[r2SCAN+U+rVV10] CaCuO2 (Cmmm): bulk modulus = 132 GPa [experiment: CaCuO2 (P4/mmm): bulk modulus = 96 GPa]
[r²SCAN] YRh2Pt5Al4 (I4/mmm): bulk modulus = 196 GPa
[r2SCAN+U+rVV10] TiGeO3 (R-3): bulk modulus = 49 GPa
[r²SCAN] P2SeS4 (C2): bulk modulus = 11 GPa
[r2SCAN+U] Mg2Pd3Ti2O12 (P2/m): bulk modulus = 72 GPa
[r²SCAN] BaSiN2 (Cmce): bulk modulus = 103 GPa
[r²SCAN] YScO2 (R-3m): bulk modulus = 149 GPa
[r²SCAN] LiAg2F6 (P321): bulk modulus = 56 GPa
[r²SCAN] Zr2B2N (R-3m): bulk modulus = 250 GPa
[r²SCAN] Ti5Ni8Al3 (Pm-3m): bulk modulus = 176 GPa
[r2SCAN+rVV10] Rb12GaGe4TaS18 (Cm): bulk modulus = 20 GPa
[r²SCAN] LiZnGaN2 (P63mc): bulk modulus = 100 GPa
[r²SCAN] YCo2Cu3 (P6/mmm): bulk modulus = 130 GPa
[GGA-PBEsol] YHfRuO6 (P-31c): bulk modulus = 158 GPa
[r²SCAN] NbO2 (P2_1/c): bulk modulus = 229 GPa [experiment: NbO2 (distorted rutile (alpha), I41/a): bulk modulus = 236 GPa (single crystal, ultrasonic measurements)]
[r²SCAN] Hf2CdB3 (R-3m): bulk modulus = 166 GPa
[GGA-PBEsol] Li3Co4Ni3Ga8 (Cmmm): bulk modulus = 128 GPa
[r2SCAN+U] Al3CrO6 (P321): bulk modulus = 245 GPa
[r²SCAN] CoSi (P2_1/c): bulk modulus = 243 GPa [experiment: CoSi (P213): bulk modulus = 207 GPa]
[r2SCAN+U] LuTiO3 (Cc): bulk modulus = 167 GPa
[r²SCAN] CaSeO4 (Cmce): bulk modulus = 68 GPa
[r2SCAN+rVV10] Bi2B9SeS8 (P-3m1): bulk modulus = 44 GPa
[r2SCAN+U] FeRhO3 (Pna2_1): bulk modulus = 236 GPa
[r2SCAN+U] CrV3O7 (P-1): bulk modulus = 209 GPa
[r²SCAN] TiMo3B8 (P2_1/m): bulk modulus = 301 GPa
[r²SCAN] Ti4MnGaAl2 (P4/mmm): bulk modulus = 110 GPa
[r2SCAN+rVV10] Li2Mn2Te3 (P-3m1): bulk modulus = 23 GPa
[r²SCAN] Sc2Pd3PtGa2 (Pmc21): bulk modulus = 141 GPa
[r²SCAN] HgF2 (Fm-3m): bulk modulus = 105 GPa [experiment: bulk modulus = 94.4 GPa (powder, high-pressure X-ray diffraction)]
[r2SCAN+U] Cu5MnFe4In10O25 (Amm2): bulk modulus = 165 GPa
[r2SCAN+U] MnFe6In3GaGeO18 (Pnn2): bulk modulus = 187 GPa
[r²SCAN] NbN (Fm-3m): bulk modulus = 326 GPa [experiment: bulk modulus = 348 GPa]